Calculated properties

In2PAs (P-4m2, no. 115) / PBEsol / V/N 26.7 Å^3/atom
LiInS2 (P3m1, no. 156) / PBE+D3(BJ) / V/N 22.2 Å^3/atom [observed: LiInS2 (Pna21): volume 22.43 Å³/atom (diffraction)]
SnSi4 (C2, no. 5) / PET-OMat-S (machine-learned potential) / V/N 23.0 Å^3/atom
HgZnSSe (P3m1) / RPBE / V/N 26.3 Å^3/atom
CdHgS2 (P3m1, no. 156), -3.6% biaxial strain parallel to (10-10) / PBEsol / V/N 24.4 Å^3/atom
NbMo2 (P-3m1, no. 164) / revPBE / V/N 16.6 Å^3/atom
In2AuGaP4 (Pmm2, no. 25), +1.2% biaxial strain parallel to (100) / PBEsol / V/N 23.1 Å^3/atom
Fe2Co3Pt (Cmmm), -1.6% biaxial strain in the (100) plane / PET-OMat-S (machine-learned potential) / V/N 11.9 Å^3/atom
AlPN2 (C2/m, no. 12) / LDA / V/N 12.0 Å^3/atom
Cu10Hg2Sb4S13 (I-42m, no. 121), -1% biaxial strain parallel to (001) / PBEsol / V/N 19.3 Å^3/atom
W2CoB2 (Immm, no. 71), uniaxial strain ∥ [100]: +1% / PBEsol / V/N 10.1 Å^3/atom [observed: unstrained W2CoB2 (Immm): volume 10.26 Å³/atom (diffraction)]
AuIn2Sb2 (P-1, no. 2), -1.5% biaxial strain parallel to (001) / PET-OMAD-S (machine-learned potential) / V/N 24.3 Å^3/atom
CdSbS2Br (C2/m, no. 12) / PBEsol / V/N 23.9 Å^3/atom [observed: volume 24.56 Å³/atom (293 K, diffraction)]
LiCl (Fm-3m, no. 225), at 3 GPa / rev-vdW-DF2 / V/N 15.3 Å^3/atom [observed: LiCl (Fm-3m) at ambient pressure: volume 17.00 Å³/atom (diffraction)]
Mg2Zn2SeTe3 (Pm, no. 6), +3% biaxial strain parallel to (001) / MACE-MPA-0 (machine-learned potential) / V/N 31.9 Å^3/atom
MoPdSi (F-43m) / PBEsol / V/N 16.7 Å^3/atom